Q: What does HSE06 give for SrBi2O6 (P-31m)?
A: The cell length a is 5.541 Å, the c-axis length is 5.392 Å, the density is 6.967 g/cm3, the average nearest-neighbor distance is 2.148 Å, the shortest center-to-vertex distance in the Sr coordination polyhedron is 2.573 Å and the longest center-to-vertex distance in the Sr coordination polyhedron is 2.573 Å.
In the lab, SrBi2O6 (P-31m) shows a = 5.541, c = 5.34 Å (diffraction).

Q: What does PET-OMAD-S (machine-learned potential) give for VTa2NbC4 (Pmmm)?
A: The K0 is 294 GPa.

Q: What does HSE06 give for BeZn3S3Te (P3m1)?
A: The V/N is 20.7 Å3/atom.

Q: What does r2SCAN give for Ag4Al (Immm)?
A: The density of electronic states g(E) within roughly 0.2 eV on either side of the Fermi level is 0.232 states/eV per atom, the G_VRH is 29.87 GPa, the VRH Young's modulus is 81.98 GPa, the polycrystalline Poisson's ratio ν (Hill average) is 0.372, the polycrystalline P-wave velocity is 4.028 km/s and the S-wave velocity of the polycrystalline material is 1.816 km/s.

Task: estimate the PBEsol result for SbScF6 (R-3) (remark: doubtful).
Answer: electron band mass 1.10 m_0

Q: What does PET-OMat-S (machine-learned potential) give for Y10PN (P2/m) ((001) biaxial strain, ε = +2%)?
A: The E(ε) − E(0) is 7.259 meV per atom and the direction-averaged in-plane stress σip (positive for tension) is 1.971 GPa.

Q: What does PET-OMAD-S (machine-learned potential) give for InGa3Al2P6 (Cm)?
A: The V/N is 21.1 Å3/atom.

Q: What does PBEsol give for Sc3GaO (Pm-3m) (on the lattice of Sc3FeO)?
A: The density of electronic states g(E) within roughly 0.2 eV on either side of the Fermi level is 0.560 states/eV per atom.